Crystal & Space group & System & Functional & Remark & Result & experiment \\
\hline
BeSnAsP & Cc & - & r2SCANh & - & volume 20.9 Å³/atom & - \\
KAlTe2 & I4/mcm & (211) slab & r²SCAN & - & γ_surf 0.27 J m-2 & - \\
NiAs2O6 & P-31m & - & r²SCAN & - & heat of formation -1.31 eV/atom & - \\
tetragonal spinel zinc manganese oxide & - & (103) slab & r²SCAN & may be polar & γ_surf 1.20 J m-2 & - \\
Sc4O & Cmce & - & r2SCAN+rVV10 & - & B0 82 GPa & - \\
SrCaMgP2 & Cmc2_1 & - & DD-r2SCANH with spin-orbit coupling & - & Eg^dir − Eg (DD-r2SCANH) 0.27 eV & - \\
Ca2SnSiAs4 & I-4 & - & HSEsol & - & computed direct gap Eg^dir 1.71 eV; ρ 4.22 g cm⁻³; decomposition energy (negative if stable) 106 meV/atom & - \\
Hf3AlC & Cmcm & - & r²SCAN & - & resistivity–mean free path product 14.3 10⁻¹⁶ Ω m²; ρλ along the best axis 7.7 10⁻¹⁶ Ω m²; worst-axis ρλ product 35.4 10⁻¹⁶ Ω m²; transport spin polarization (negative if minority spins dominate) 0.00 % & - \\
thallium gallium selenide & I4/mcm & - & r2SCAN+rVV10 & - & heat of formation -0.67 eV/atom & - \\
Nd4Rh2Hg5 & P2/m & - & r²SCAN & - & volume 25.1 Å³/atom & - \\
RaSr2O3 & P-3m1 & - & Boltzmann equation in r2SCAN & - & wave-like tunneling fraction of the lattice thermal conductivity at 300 K from the Boltzmann transport equation with r2SCAN 9.37 %; r2SCAN anisotropy ratio (max/min) of the lattice thermal conductivity κL at 300 K 1.22; lowest directional κL at 300 K (r2SCAN) 2.40 W/m·K; r2SCAN average phonon linewidth-to-frequency ratio at 300 K 5.1 %; mean κ_lat at T = 300 K obtained by solving the phonon Boltzmann equation with r2SCAN force constants 2.76 W/m·K & - \\
CrIr3 & P-6m2 & - & r²SCAN & - & volume 13.8 Å³/atom & - \\
dizinc titanate & P4_322 & - & r²SCAN & - & B0 179 GPa & Zn2TiO4 (alloy, Fd-3m): bulk modulus 162 GPa (synchrotron XRD in a diamond-anvil cell) \\
lithium orthoarsenate & Pmn2_1 & temperature: 300 & Boltzmann equation in the hybrid HSE06 & - & average κL at 300 K (HSE06, BTE) 13.81 W/m·K; min. principal κL (300 K, BTE, HSE06) 10.90 W/m·K; ratio of largest to smallest principal lattice thermal conductivity at 300 K from the phonon Boltzmann equation at the HSE06 level 1.55; mean relative phonon linewidth at 300 K (BTE, HSE06) 1.31 %; κC/(κP + κC) at 300 K (phonon BTE, HSE06) 3.06 % & - \\
K2BaCdP2 & Pmc2_1 & - & BSE on r2SCAN & - & P K-edge linear dichroism 0.25 Mb; E_CBM − E_peak for the first P K-edge XANES peak (BSE) -1.1 eV & - \\
In4AsSe3 & I4/mmm & - & r2SCAN+rVV10, for the best-conducting or the mean polarisation & - & lowest plasmon excitation energy (polarization-averaged or polarized along the best-conducting direction) 1.83 eV & - \\